At the LDA (VWN) level, a two-dimensional crystal of tantalum disulfide (TaS$_2$) (bilayer, one layer rotated by 180°, S at the hollow site) shows a density of electronic states g(E) within roughly 0.2 eV on either side of the Fermi level of 0.747 states/eV per atom.
According to PBE, LuYO$_3$ (No. 156) has a hole effective mass m$_h$* harmonically averaged over directions of 0.838 m_e and a maximum zone-centre vibrational frequency of the computational cell of 502.2 cm^-1.
According to SevenNet-l3i5 (machine-learned potential), ordered Si$_{0.5}$Ge$_{0.5}$O$_2$ (No. 216) has an atomic volume of 19.1 Å³ per atom.
According to r2SCAN, a sheet of HfSeTe (two layers, turned 180°, Te over Hf) has a theoretical band-gap energy of 0.00 eV.
According to PBEsol, Rb$_4$KNaAu$_2$O$_2$ (No. 123) (superlattice, 1/1 stacking) has a formation energy per atom of -0.67 eV atom⁻¹.
According to GLLB-SC, AlGaPAs (Pmm2) (1 + 1 superlattice) has an electron effective mass m* of 0.33 m_e.
At the PBE level, Y$_2$TaNbO$_8$ (No. 115) (superlattice, 1/1 stacking) shows a hole effective mass m$_h$* harmonically averaged over directions of 2.830 m_e.
According to PBE, Sr$_2$Pd$_4$As$_2$SbP (No. 99) (superlattice, 1/1 stacking) has an atomic volume of 20.7 Å³ per atom.
At the revPBE+D3(BJ) level, a two-dimensional crystal of indium monosulfide (InS) (parallel bilayer, S-on-In stacking) shows an EA of 4.60 eV.
According to PBEsol, Zn4TeSeS2 (Cm) (1 + 1 superlattice) has a theoretical band-gap energy of 0.88 eV.
According to PBEsol, SnGePAs (No. 8) has a length of lattice vector a of 6.994 Å, a b lattice parameter of 3.745 Å, a lattice parameter c of 6.996 Å, a ρ of 5.945 g/cc, an average nearest-neighbor distance ⟨d$_{NN}$⟩ of 2.546 Å and an interaxial angle β in the conventional cell of 115.0 deg.
At the WC level, ordered Cd$_{0.5}$Hg$_{0.5}$Te (No. 3) (superlattice, 1/1 stacking) (remark: doubtful: the gap is so narrow that the bands may be crossed or inverted) shows a theoretical band-gap energy of 0.08 eV.
At the LDA level, Ti2AlC MAX phase (P63/mmc) shows a theoretical band-gap energy of 0.00 eV. Experiment gives it a band gap of 0 eV (MAX phase, a metal, no gap).
At the B3LYP level, tantalum dioxyfluoride (TaO$_2$F) (No. 123) shows a theoretical band-gap energy of 3.26 eV. Measurements on TaO2F (Pm-3m) find an optical gap of 4.1 eV (powder, diffuse reflectance).
According to PBE, Ga4AsPSb2 (P-4m2) (1 + 1 superlattice) has a theoretical band-gap energy of 0.00 eV.
According to PBE, GaBiSb$_2$Se$_6$ (No. 1) (superlattice, 1/1 stacking) has an electron effective mass m* of 0.54 m_e.
According to PBE, Cd$_3$ZnTe$_2$Se$_2$ (No. 6) has an electron effective mass m* of 0.07 m_e.
According to PBE+D3, a two-dimensional crystal of Bi$_2$SeTe$_2$ (bilayer, 180° twist, Te on top of Te) has an E$_{vac}$ − E$_{VBM}$ of 5.18 eV.
At the PBE level, LaGe2 (P6/mmm) shows a density of electronic states g(E) within roughly 0.4 eV on either side of the Fermi level of 0.613 states/eV per atom.
At the r²SCAN+rVV10 level, HfZrVN3 (P3m1) (remark: doubtful) shows a density of electronic states g(E) within roughly 0.4 eV on either side of the Fermi level of 0.528 states/eV per atom.
At the SevenNet-0 (machine-learned potential) level, a two-dimensional crystal of GeSb$_2$Se$_4$ (remark: doubtful: it includes the strain energy of another functional's geometry) shows a formation energy per atom of -0.25 eV atom⁻¹.
At the PBEsol level, SrPdPt (No. 74) (superlattice, 1/1 stacking) shows a theoretical band-gap energy of 0.00 eV.
At the PBEsol level, Ru$_2$Cu (No. 164) shows a ρ of 11.33 g/cc, an average nearest-neighbor distance ⟨d$_{NN}$⟩ of 2.596 Å, a length of lattice vector a of 2.652 Å, a lattice parameter c of 6.392 Å and a mean bond length at the Cu site for 12-fold coordination of 2.652 Å.
According to LDA+SOC, a two-dimensional crystal of ZrSeTe (parallel bilayer, Se-on-Zr stacking) has a density of electronic states g(E) within roughly 0.2 eV on either side of the Fermi level of 0.272 states/eV per atom.
At the r2SCAN level, PbSnSSe (No. 123) shows a length of lattice vector a of 4.256 Å, a lattice parameter c of 5.989 Å, a ρ of 6.689 g/cc, an average nearest-neighbor distance ⟨d$_{NN}$⟩ of 2.994 Å and a mean bond length at the S site for 6-fold coordination of 3.004 Å.
According to LDA, Li2Mg2BiAs (P21/m) (4 + 4 superlattice) (remark: doubtful: it includes the strain energy of another functional's geometry) has a formation energy per atom of -0.55 eV atom⁻¹.
At the PET-MAD-S 1.6 (machine-learned potential) level, thorium nitride chloride (ThNCl) (No. 129) shows an atomic volume of 19.5 Å³ per atom.
At the PBEsol level, polar orthorhombic zirconia shows an atomic volume of 11.2 Å³ per atom. In experiments on it, the volume is 11.28 Å³/atom (diffraction).
According to PBEsol, Li2TaNbN2Cl2 (P-6m2) (1 + 1 superlattice) has a formation energy per atom of -0.99 eV atom⁻¹.
According to PBE, Ti2Ta2CN (Cmm2) (2 + 2 superlattice) has a density of electronic states g(E) within roughly 0.4 eV on either side of the Fermi level of 0.481 states/eV per atom.
At the PBE+D3(BJ) level, a sheet of Tl2O (two layers, turned 180°, Tl over Tl) shows an interlayer binding energy E$_b$ of the two sheets of 0.258 J/m^2.
At the r²SCAN+rVV10 level, a two-dimensional crystal of indium monotelluride (InTe) (bilayer, 180° twist, Te on top of In) shows an EA of 4.06 eV.